compound, symmetry, case, experiment, method, remark, result
Co₂I₂OSe, #25, -, -, rev-vdW-DF2, -, formation energy from the elements -0.44 eV/atom
wurtzite InP, #186, uniaxially strained by +1.5% along [0001], -, GFN1-xTB (tight binding), -, E_strained − E_unstrained 1.863 meV/atom; uniaxial stress σ (positive in tension) 1.514 GPa
Tl2FBr, P4/mmm, -, -, PET-MAD-S 1.6 (machine-learned potential), -, volume per atom 31.1 Å³ per atom
monoclinic CoGe, -, shear strain of +4.5% between the [010] and [100] directions, -, GGA-PBEsol, -, average nearest-neighbor distance ⟨d_NN⟩ 2.346 angstrom; shortest Co–X distance (X in the first shell) 2.318 angstrom; longest Co bond length in the first coordination shell 2.712 angstrom
PtNi3GeSi3, Pm, -, -, PET-OMat-S (machine-learned potential), -, G_VRH 60.40 GPa; polycrystalline Young's modulus (Hill) 160.6 GPa
GeSe2, -, sheet, -, r²SCAN+rVV10, -, EA 5.65 eV
L12 HfIr₃, -, -, -, GGA-PBE, -, average band velocity magnitude at E_F 4.805 10⁵ m/s; G_VRH 155.2 GPa; polycrystalline Young's modulus (Hill) 392.5 GPa; c11 412.8 GPa; c12 210.9 GPa; c44 207.0 GPa
Ag₃Cu₃Sn₂, #25, -, -, PET-OMat-S (machine-learned potential), -, lowest Γ-point phonon frequency excluding acoustic modes (imaginary reported as negative) 20.52 cm⁻¹
AlGa₂O₆Sc, #146, (0001) plane strained biaxially by -1.5%, -, GGA-PBEsol, -, static dielectric constant ε_0 14.5
Cr2Si, P-3m1, -, -, GGA-PBE, doubtful, volume per atom 11.9 Å³ per atom
Sr2ZrSnO6, C2/m, on the lattice of Sr2RuSnO6, -, LDA, -, theoretical minimum direct energy gap 4.278 eV
Cd3Mg3S4Se2, P3m1, -, -, PET-OMAD-S (machine-learned potential), -, c44 13.80 GPa
AlO₆Sr₂Ta, #123, uniaxially strained by +0.5% along [100], -, HSE06@PBE, -, theoretical minimum direct energy gap 3.570 eV
cubic perovskite BaO₃Zr, -, pressure: 3 GPa, "BaO3Zr (perovskite, Pm-3m) at ambient pressure: band gap = 5.0 eV (powder, optical spectroscopy)", GGA-PBE, -, theoretical bandgap 3.16 eV
S₃Se₃Sn₄Te₂, #6, -, -, PBE+D3(BJ), -, mass density 5.706 g/cm3; average nearest-neighbor distance ⟨d_NN⟩ 2.687 angstrom; lattice parameter a 6.074 angstrom; b-axis lattice constant 3.819 angstrom; c 13.34 angstrom; conventional unit-cell parameter β 90.83 °
AgEu₅Sn₃, #193, -, -, PBE+U, -, lattice parameter a 10.00 angstrom; c 7.006 angstrom